* hexagonal Ni6MgSi4 [P-6m2]: r2SCAN cell volume per atom 12 Å³/atom
* NaAcOCl2 [P4/nmm]: r2SCAN cell volume per atom 23 Å³/atom
* monoclinic C10H16Cl4Se [C2/c]: r2SCAN+rVV10 cell volume per atom 10 Å³/atom
* triclinic C24H38Br2NiO2P2 [P-1]: r2SCAN+rVV10 cell volume per atom 9 Å³/atom
* orthorhombic AlGa2Au3 [Pmmn]: r2SCAN cell volume per atom 17 Å³/atom
* TlSrInF6 [Imma]: r2SCAN cell volume per atom 18 Å³/atom
* tetragonal SrBeO4H4 [I4_1/acd]: r2SCAN cell volume per atom 10 Å³/atom; vs lab value: volume 9.79 Å³/atom (293 K, diffraction)
* tetragonal FeY2 [I4/mmm]: r2SCAN+rVV10 cell volume per atom 25 Å³/atom
* spinel In2FeS4: r2SCAN cell volume per atom 22 Å³/atom
* tetragonal Ru4TaSc3 [I4/mmm]: r2SCAN cell volume per atom 16 Å³/atom
* tetragonal ordered Zr0.25Ti0.75Fe [P4/mmm]: r2SCAN cell volume per atom 14 Å³/atom
* YCrSb3 [Pbcm]: r2SCAN cell volume per atom 24 Å³/atom
* triclinic Cr2Sr3O8 [P-1]: r2SCAN+U cell volume per atom 14 Å³/atom; vs lab value: Cr2Sr3O8 (R-3m): volume 13.89 Å³/atom (diffraction)
* tetragonal Pt2PdCaB [P4/mmm]: r2SCAN cell volume per atom 16 Å³/atom
* cubic Be13Lu [Fm-3c]: r2SCAN cell volume per atom 9 Å³/atom
* orthorhombic AlBiO3 [Pnma]: r2SCAN cell volume per atom 11 Å³/atom
* YCo4B [P6/mmm]: r2SCAN cell volume per atom 12 Å³/atom; vs lab value: volume 12.54 Å³/atom (diffraction)
* orthorhombic Ra5Po4S [Immm]: r2SCAN+rVV10 cell volume per atom 47 Å³/atom
* rhombohedral La3PbO6 [R-3]: r2SCAN cell volume per atom 18 Å³/atom
* orthorhombic UAgBa2S5 [Cmc2_1]: r2SCAN+rVV10 cell volume per atom 26 Å³/atom
* monoclinic Ir2ZrHfAs2 [Pm]: r2SCAN cell volume per atom 19 Å³/atom
* hexagonal Ir2Sr [P6_3/mmc]: r2SCAN cell volume per atom 19 Å³/atom
* monoclinic PaTl2Rb3Se6 [C2/m]: r2SCAN+rVV10 cell volume per atom 32 Å³/atom
* monoclinic Cr2Nb4Ge3C3 [C2/c]: r2SCAN cell volume per atom 13 Å³/atom